orthorhombic Na2PtTe2 (space group Cmc2_1, No. 36) by DFT-PBEsol → calculated smallest valence-to-conduction band gap at the same k-point 1.249 eV
tetragonal InAl2NP2 (100) surface (space group I-4m2, No. 119), 3.7 Å film by TASK → calculated smallest valence-to-conduction band gap at the same k-point 2.189 eV
trigonal Mg2SeI2 (space group P-3m1, No. 164), isolated sheet, 2 layers by HISS+SOC → calculated smallest valence-to-conduction band gap at the same k-point 4.086 eV
Ga2SeS (space group P2/m), sheet, 1 layer by HSE06+D3(BJ) → calculated smallest valence-to-conduction band gap at the same k-point 3.131 eV
orthorhombic Cu2SiS2Se (010) surface (space group Imm2, No. 44), 22.0 Å film by DFT-HSE06 → calculated smallest valence-to-conduction band gap at the same k-point 1.429 eV
pyroxene CaZnGe2O6 (001) surface, 7.9 Å film by DFT-PBEsol → calculated smallest valence-to-conduction band gap at the same k-point 2.723 eV
Cd3Zn2SeTe4 (space group Imm2) by HISS → calculated smallest valence-to-conduction band gap at the same k-point 1.874 eV, harmonic average of the effective mass of holes over crystal directions 0.262 m₀
orthorhombic RbNa2Bi (space group Pmmn, No. 59) by DFT-HSE06 → calculated smallest valence-to-conduction band gap at the same k-point 0.248 eV
rhombohedral Rb4KH5 (11-20) surface (space group R-3m, No. 166), 6.2 Å film by DFT-PBEsol → calculated smallest valence-to-conduction band gap at the same k-point 2.211 eV
trigonal SrZnBiH (11-20) surface (space group P3m1, No. 156), 13.5 Å film by DFT-HSE06 → calculated smallest valence-to-conduction band gap at the same k-point 1.748 eV
rhombohedral InGa3BP5 (11-20) surface (space group R3m, No. 160), 3.8 Å film by DFT-HSE06 → calculated smallest valence-to-conduction band gap at the same k-point 2.366 eV
Sc2Te3 (space group R-3) by HISS → calculated smallest valence-to-conduction band gap at the same k-point 1.483 eV
tetragonal Ba3Lu2O6 (101) surface (space group I4/mmm, No. 139), 4.2 Å film by DFT-PBEsol → calculated smallest valence-to-conduction band gap at the same k-point 2.735 eV
rhombohedral Zn4S3Te (11-20) surface (space group R3m, No. 160), 3.9 Å film by HSE12s+SOC → calculated smallest valence-to-conduction band gap at the same k-point 3.745 eV
monoclinic IrSbP (space group P2_1/c, No. 14) by TPSS → calculated smallest valence-to-conduction band gap at the same k-point 0.980 eV
cubic LaAgInGa (110) surface (space group F-43m, No. 216), 5.0 Å film by HSE12+SOC (remark: doubtful: the gap is so narrow that the bands may be crossed or inverted) → calculated smallest valence-to-conduction band gap at the same k-point 0.111 eV
Y2CF2, (11-20)-oriented film, about 7 Å thick (on the ordered crystal's own axes), with Lu for the outermost Y by HSEsol → calculated smallest valence-to-conduction band gap at the same k-point 1.988 eV
BaN6 (space group P21/m), (010) surface, 6.5 Å film by DFT-HSE06 → calculated smallest valence-to-conduction band gap at the same k-point 4.932 eV
HgAsP (space group R3m), (11-20) surface, 10.2 Å film by GW (G₀W₀@PBE) → calculated smallest valence-to-conduction band gap at the same k-point 0.784 eV
RbNaPb2As2 (space group P3m1), (11-20) surface, 10.7 Å film by HISS → calculated smallest valence-to-conduction band gap at the same k-point 0.832 eV
CsBr3 (space group R-3m), (11-20) surface, 6.4 Å film by DFT-HSE06 → calculated smallest valence-to-conduction band gap at the same k-point 3.396 eV
orthorhombic GeSi3 (001) surface (space group Pmmn, No. 59), 16.4 Å film, hydrogen-capped by DFT-r2SCAN → calculated smallest valence-to-conduction band gap at the same k-point 1.099 eV
CsK2Br3 (space group Immm), (010) surface, 6.9 Å film by PBEsol+D3(BJ) → calculated smallest valence-to-conduction band gap at the same k-point 4.287 eV
monoclinic Pb5CdSe6 (010) surface (space group C2/m, No. 12), 19.1 Å film by optPBE-vdW → calculated smallest valence-to-conduction band gap at the same k-point 0.720 eV
Ag2GeS3 (space group P21/c), (010) surface, 9.7 Å film by DFT-PBEsol → calculated smallest valence-to-conduction band gap at the same k-point 1.416 eV; vs measured: bulk Ag2GeS3 (Cmc21): smallest direct gap = 2.13 eV (powder, UV-vis diffuse reflectance)
orthorhombic LaTaN2O (110) surface (space group Pmc2_1, No. 26), 9.9 Å film by optB88-vdW → calculated smallest valence-to-conduction band gap at the same k-point 1.993 eV; vs measured: bulk LaTaN2O (alloy, Imma): band gap = 2.0 eV (optical measurement)
monoclinic SbSeCl (space group C2/m, No. 12), isolated sheet, 2 layers by DFT (LDA) → calculated smallest valence-to-conduction band gap at the same k-point 1.077 eV
monoclinic SiO2 (001) surface (space group P2_1/c, No. 14), 4.1 Å film by AM05 → calculated smallest valence-to-conduction band gap at the same k-point 5.925 eV; vs measured: bulk SiO2 (P42/mnm): optical gap = 8.75 eV (single crystal, 290 K, optical absorption threshold)
HfSnO4, (001)-oriented film, about 10 Å thick (on the ordered crystal's own axes) by DFT-HSE06 → calculated smallest valence-to-conduction band gap at the same k-point 3.994 eV
monoclinic CdSn2I6 (space group C2/m, No. 12) by rVV10 → calculated smallest valence-to-conduction band gap at the same k-point 1.826 eV
triclinic CuNbO3 (010) surface (space group P-1, No. 2), 9.0 Å film by DFT-HSE06 → calculated smallest valence-to-conduction band gap at the same k-point 2.449 eV; vs measured: bulk CuNbO3 (C2/m): smallest direct gap = 2.09 eV (powder, diffuse reflectance)
tetragonal NaAcPb2S4 (100) surface (space group I4/mmm, No. 139), 11.8 Å film by DFT-HSE06 → calculated smallest valence-to-conduction band gap at the same k-point 2.321 eV